DFT results

Cs2TiI2Cl4 [I4/mmm, no. 139] by r2SCAN+rVV10 => electron DOS mass mde 6.2 m0, effective density of states at the conduction band edge at 300 K 3.9e+20 cm⁻³, energy separation to the next conduction band 0.00 eV, hole effective mass mp* 1.5 m0, valence band DOS mass 2.8 m0, hole effective density of states (Nv) at 300 K 1.2e+20 cm⁻³
Rb2TcH9 [P-62m, no. 189] by r2SCAN => electron DOS mass mde 8.8 m0, effective density of states at the conduction band edge at 300 K 6.6e+20 cm⁻³, energy separation to the next conduction band 0.01 eV, hole effective mass mp* 12 m0, valence band DOS mass 13 m0, hole effective density of states (Nv) at 300 K 1.1e+21 cm⁻³
chalcopyrite cadmium germanium arsenide by r2SCAN+rVV10 => electron DOS mass mde 0.025 m0, effective density of states at the conduction band edge at 300 K 1e+17 cm⁻³, energy separation to the next conduction band 1.16 eV, hole effective mass mp* 0.18 m0, valence band DOS mass 0.24 m0, hole effective density of states (Nv) at 300 K 2.9e+18 cm⁻³; vs experimental value: hole mass = 0.3 m_e (chalcopyrite, 300 K)
Cs4K3LiBr8 [R-3m, no. 166] by r2SCAN+rVV10 => electron DOS mass mde 0.40 m0, effective density of states at the conduction band edge at 300 K 6.2e+18 cm⁻³, energy separation to the next conduction band 0.52 eV, hole effective mass mp* 4.1 m0, valence band DOS mass 4.2 m0, hole effective density of states (Nv) at 300 K 2.1e+20 cm⁻³
Cs2Sb4O11 [C2/m] by r2SCAN => electron DOS mass mde 0.39 m0, effective density of states at the conduction band edge at 300 K 6e+18 cm⁻³, energy separation to the next conduction band 1.50 eV, hole effective mass mp* 18 m0, valence band DOS mass 12 m0, hole effective density of states (Nv) at 300 K 1e+21 cm⁻³
C13H9NO4 [P-1, no. 2] by r2SCAN+rVV10 => electron DOS mass mde 15 m0, effective density of states at the conduction band edge at 300 K 1.5e+21 cm⁻³, energy separation to the next conduction band 0.00 eV, hole effective mass mp* 3.8 m0, valence band DOS mass 5.7 m0, hole effective density of states (Nv) at 300 K 3.4e+20 cm⁻³
AgCu2TeO6 [C2/c] by r2SCAN => electron DOS mass mde 6.0 m0, effective density of states at the conduction band edge at 300 K 3.6e+20 cm⁻³, splitting between the lowest CB and the next like-spin CB 0.04 eV, hole effective mass mp* 5.2 m0, valence band DOS mass 8.5 m0, hole effective density of states (Nv) at 300 K 6.2e+20 cm⁻³
rubidium calcium carbonate fluoride [P-62m, no. 189] by r2SCAN => electron DOS mass mde 0.60 m0, effective density of states at the conduction band edge at 300 K 1.2e+19 cm⁻³, energy separation to the next conduction band 0.83 eV, hole effective mass mp* 6.5 m0, valence band DOS mass 7.3 m0, hole effective density of states (Nv) at 300 K 5e+20 cm⁻³
MgZn3Se4 [P-43m] by r2SCAN => electron DOS mass mde 0.15 m0, effective density of states at the conduction band edge at 300 K 1.5e+18 cm⁻³, energy separation to the next conduction band 1.26 eV, hole effective mass mp* 0.80 m0, valence band DOS mass 2.4 m0, hole effective density of states (Nv) at 300 K 9.3e+19 cm⁻³
GeS [P4/nmm] by r2SCAN+rVV10 => electron DOS mass mde 0.92 m0, effective density of states at the conduction band edge at 300 K 2.2e+19 cm⁻³, energy separation to the next conduction band 0.14 eV, hole effective mass mp* 0.13 m0, valence band DOS mass 0.48 m0, hole effective density of states (Nv) at 300 K 8.4e+18 cm⁻³; vs experimental value: GeS (orthorhombic layered, Pnma): hole mass = 2.44 m_e (along c, 77 K, ARPES)
C3H6AuIN2S [P2_1/c, no. 14] by r2SCAN+rVV10 => electron DOS mass mde 8.8 m0, effective density of states at the conduction band edge at 300 K 6.6e+20 cm⁻³, energy separation to the next conduction band 0.00 eV, hole effective mass mp* 0.73 m0, valence band DOS mass 1.6 m0, hole effective density of states (Nv) at 300 K 5.1e+19 cm⁻³
cubic calcium sulfoaluminate by r2SCAN => electron DOS mass mde 0.51 m0, effective density of states at the conduction band edge at 300 K 9.1e+18 cm⁻³, energy separation to the next conduction band 1.89 eV, hole effective mass mp* 3.1 m0, valence band DOS mass 3.0 m0, hole effective density of states (Nv) at 300 K 1.3e+20 cm⁻³
CsLaFeS3 [P21/m] by r2SCAN+rVV10 => electron DOS mass mde 14 m0, effective density of states at the conduction band edge at 300 K 1.3e+21 cm⁻³, splitting between the lowest CB and the next like-spin CB 0.31 eV, hole effective mass mp* 9.4 m0, valence band DOS mass 8.2 m0, hole effective density of states (Nv) at 300 K 5.9e+20 cm⁻³
BaZnOSe [P6_3mc, no. 186] by r2SCAN => electron DOS mass mde 0.27 m0, effective density of states at the conduction band edge at 300 K 3.5e+18 cm⁻³, energy separation to the next conduction band 0.16 eV, hole effective mass mp* 1.1 m0, valence band DOS mass 1.9 m0, hole effective density of states (Nv) at 300 K 6.7e+19 cm⁻³
double perovskite Sr2ScReO6 by r2SCAN => electron DOS mass mde 4.9 m0, effective density of states at the conduction band edge at 300 K 2.7e+20 cm⁻³, splitting between the lowest CB and the next like-spin CB 0.02 eV, hole effective mass mp* 5.1 m0, valence band DOS mass 8.2 m0, hole effective density of states (Nv) at 300 K 5.9e+20 cm⁻³
Tl3MgNi2F9 [P-3m1, no. 164] by r2SCAN+U => electron DOS mass mde 3.2 m0, effective density of states at the conduction band edge at 300 K 1.4e+20 cm⁻³, splitting between the lowest CB and the next like-spin CB 0.18 eV, hole effective mass mp* 1.9 m0, valence band DOS mass 6.0 m0, hole effective density of states (Nv) at 300 K 3.7e+20 cm⁻³
CsWOBr4 [C2, no. 5] by r2SCAN+U+rVV10 => electron DOS mass mde 6.3 m0, effective density of states at the conduction band edge at 300 K 4e+20 cm⁻³, splitting between the lowest CB and the next like-spin CB 0.06 eV, hole effective mass mp* 3.2 m0, valence band DOS mass 4.7 m0, hole effective density of states (Nv) at 300 K 2.5e+20 cm⁻³
Ti2Pt2GeSi [Pm, no. 6] by r2SCAN => electron DOS mass mde 1.0 m0, effective density of states at the conduction band edge at 300 K 2.7e+19 cm⁻³, energy separation to the next conduction band 0.02 eV, hole effective mass mp* 1.2 m0, valence band DOS mass 4.3 m0, hole effective density of states (Nv) at 300 K 2.3e+20 cm⁻³
Y2Cr2O7 [C2/m] by r2SCAN+U => electron DOS mass mde 8.6 m0, effective density of states at the conduction band edge at 300 K 6.4e+20 cm⁻³, splitting between the lowest CB and the next like-spin CB 0.01 eV, hole effective mass mp* 14 m0, valence band DOS mass 12 m0, hole effective density of states (Nv) at 300 K 1e+21 cm⁻³
Cu2Pt3O8 [P-1, no. 2] by r2SCAN => electron DOS mass mde 12 m0, effective density of states at the conduction band edge at 300 K 1.1e+21 cm⁻³, splitting between the lowest CB and the next like-spin CB 1.09 eV, hole effective mass mp* 4.0 m0, valence band DOS mass 6.2 m0, hole effective density of states (Nv) at 300 K 3.9e+20 cm⁻³
NaAmIrH6 [F-43m] by r2SCAN => electron DOS mass mde 0.68 m0, effective density of states at the conduction band edge at 300 K 1.4e+19 cm⁻³, splitting between the lowest CB and the next like-spin CB 2.19 eV, energy separation to the opposite-spin conduction band minimum 0.20 eV, hole effective mass mp* 32 m0, valence band DOS mass 28 m0
C14H16N2O2S [P-1, no. 2] by r2SCAN+rVV10 => electron DOS mass mde 5.7 m0, effective density of states at the conduction band edge at 300 K 3.4e+20 cm⁻³, energy separation to the next conduction band 0.07 eV, hole effective mass mp* 14 m0, valence band DOS mass 9.6 m0, hole effective density of states (Nv) at 300 K 7.5e+20 cm⁻³
Na2PbUBr8 [P2/m] by r2SCAN+U => electron DOS mass mde 8.6 m0, effective density of states at the conduction band edge at 300 K 6.3e+20 cm⁻³, splitting between the lowest CB and the next like-spin CB 0.00 eV, energy separation to the opposite-spin conduction band minimum 0.97 eV, hole effective mass mp* 0.83 m0, valence band DOS mass 2.1 m0
Na4Er3BiS8 [R-3m, no. 166] by r2SCAN => electron DOS mass mde 1.1 m0, effective density of states at the conduction band edge at 300 K 3.1e+19 cm⁻³, energy separation to the next conduction band 0.00 eV, hole effective mass mp* 1.3 m0, valence band DOS mass 5.9 m0, hole effective density of states (Nv) at 300 K 3.6e+20 cm⁻³